Calculated properties

* tetragonal Y$_{2}$Pd$_{2}$Au [P4/mbm]: GGA-PBEsol volume per atom 20.4 Å³ per atom
* LaIrO4 [P21/c]: MACE-MPA-0 (machine-learned potential) volume per atom 13.6 Å³ per atom
* MoCoNi2Si5 [I-4m2]: PET-OMat-S (machine-learned potential) volume per atom 13.6 Å³ per atom
* AgSbS [Pnma]: r²SCAN volume per atom 27.2 Å³ per atom
* cubic AuInSb [F-43m]: r²SCAN volume per atom 25.3 Å³ per atom
* orthorhombic Ca$_{2}$CdAs$_{2}$ [Cmc2$_{1}$]: r²SCAN volume per atom 25.5 Å³ per atom [lab value: volume 25.44 Å³/atom (296 K, diffraction)]
* monoclinic FrRbK$_{2}$Br$_{2}$Cl$_{2}$ [P2/m]: r²SCAN volume per atom 38.5 Å³ per atom
* tetragonal Ti$_{4}$O$_{5}$ [I4/m]: GGA-PBEsol volume per atom 9.8 Å³ per atom